First-principles data

r²SCAN gives CsRbH2Cl4 (space group I422, no. 97) a volume of 28.4 Å³ per atom.
HSE predicts that YRu (space group Pm-3m, no. 221) (-1.5% axial strain in the [111] direction) has a volume of 19.3 Å³ per atom.
GFN1-xTB (tight binding) gives Sn3GeSi8 (space group Cm, no. 8) (-0.75% axial strain in the [001] direction) a volume of 26.1 Å³ per atom.
HSE12s predicts that Hf4TiMo (space group Amm2, no. 38) has a volume of 20.6 Å³ per atom.
GGA-PBEsol predicts that NaMg2Zn2Bi3 (space group R-3m, no. 166) has a volume of 27.6 Å³ per atom.
BEEF-vdW predicts that Co2Mo2Si3Ge (space group P4mm, no. 99) has a volume of 12.8 Å³ per atom.
GGA-PBEsol gives Cd3CaO4 (space group Cmmm, no. 65) (+0.5% isotropic strain within the (001) plane) a volume of 13.2 Å³ per atom.
r2SCAN+rVV10 gives Cu5Al6 (space group Immm) a volume of 13.5 Å³ per atom.
r²SCAN predicts that Hg2ZnS2Se (space group I4mm, no. 107) has a volume of 20.8 Å³ per atom.
GGA-PBEsol gives Cs2TlI3 (space group Immm, no. 71) a volume of 50.3 Å³ per atom.
PET-OMAD-S (machine-learned potential) predicts that Nb3HfO8 (space group Pmmm) (-2% uniaxial strain along [100]) has a volume of 11.8 Å³ per atom.
r2SCAN+D3(BJ) predicts that Hf3ZrS8 (space group P2/m, no. 10) has a volume of 22.8 Å³ per atom.
r²SCAN gives Ru2AgNiAl4 (space group P4mm, no. 99) a volume of 13.6 Å³ per atom.
GGA-PBEsol predicts that Cd2Sn2S3Se (space group R-3m, no. 166) has a volume of 22.3 Å³ per atom.
MACE-MPA-0 (machine-learned potential) predicts that MnOs6Ga (space group P-6m2) has a volume of 13.9 Å³ per atom.
WC gives NaPbRhH6 (space group F-43m, no. 216) a volume of 11.1 Å³ per atom.
rev-vdW-DF2 predicts that MgAl2SiO6 (space group P-3m1, no. 164) has a volume of 10.2 Å³ per atom.
r2SCAN+rVV10 predicts that C10H8I2N2Ni (space group C2/c, no. 15) has a volume of 12.1 Å³ per atom.
GGA-PBEsol predicts that SnC (tin monocarbide) (space group R3m, no. 160) has a volume of 15.9 Å³ per atom.
rVV10 gives PdS2Br6 (space group P-1) a volume of 28.7 Å³ per atom.
r²SCAN predicts that Cu8Ga (space group I4/mmm, no. 139) has a volume of 11.8 Å³ per atom.
PET-OMat-S (machine-learned potential) gives Ni6SiGe (space group P4/mmm) (-2% uniaxial strain along [100]) a volume of 11.0 Å³ per atom.
r2SCAN+D3(BJ) predicts that epsilon-dititanium nitride (+1.2% isotropic strain within the (100) plane) has a volume of 12.2 Å³ per atom. In experiments on unstrained Ti2N (P42/mnm), the volume is 12.37 Å³/atom (diffraction).
GGA-PBEsol gives Hf3TiO8 (space group R-3m) (at 16 GPa) a volume of 9.7 Å³ per atom.
MACE-MPA-0 (machine-learned potential) gives TiTaNb (space group P3m1, no. 156) a volume of 17.8 Å³ per atom.
rMS-RPBEl predicts that Y3Pd2Al7 (space group R-3m, no. 166) (+1% axial strain in the [0001] direction) has a volume of 19.2 Å³ per atom.
PET-MAD-S 1.6 (machine-learned potential) gives Ta5Nb4 (space group I4/mmm, no. 139) a volume of 18.2 Å³ per atom.
PET-OMat-S (machine-learned potential) gives Mg7S5Se2 (space group R-3m, no. 166) a volume of 18.7 Å³ per atom.
CHGNet 0.3.0 (machine-learned potential) gives Ir2Rh4Al3Ga3 (space group Pmmm) (+2.4% uniaxial strain along [100]) a volume of 13.9 Å³ per atom.
DFT-LDA gives cubic In2CdS4 a volume of 22.4 Å³ per atom. When it is measured, the volume is 22.48 Å³/atom (diffraction).
r²SCAN gives Ti2Sn (space group P63/mmc, no. 194) (-1.2% isotropic strain within the (10-10) plane) a volume of 17.9 Å³ per atom. When unstrained Ti2Sn (P63/mmc) is measured, the volume is 17.81 Å³/atom (diffraction).
HSE06+D3(BJ) predicts that HfTiS3Se (space group Pm) has a volume of 20.0 Å³ per atom.